ZrPd2P2 in P-3m1; GGA-PBEsol; resistivity ρ at 300 K 21.1 uOhm cm
PtAg2Au in P4/mmm; LDA; V/N 15.8 Å³ per atom
ZrTaAs2 in P-6m2; GGA-PBEsol; elastic constant C33 218.3 GPa; elastic constant C44 131.1 GPa; polycrystalline Poisson's ratio ν (Hill average) 0.306; longitudinal wave speed cL in a polycrystal 5.037 km/s; speed of sound (shear waves, polycrystal) 2.663 km/s; θD from elastic constants 334.0 K
NaScSSe in P3m1; mBEEF; V/N 23.9 Å³ per atom
MgYScPt2 in I-4m2; HISS; D(E) averaged from about 0.2 eV below to about 0.2 eV above EF 0.495 states/eV per atom
Hf6NiPt in Pm-3; HSE; calculated band gap Eg 0.00 eV
hexagonal tungsten disilicide in P6422; HSE; V/N 13.3 Å³ per atom [experiment: WSi2 (I4/mmm): volume 13.48 Å³/atom (diffraction)]
PdAuSb2 in P-3m1; AM05; D(E) averaged from about 0.2 eV below to about 0.2 eV above EF 0.397 states/eV per atom; ⟨vF⟩ 7.481 10⁵ m/s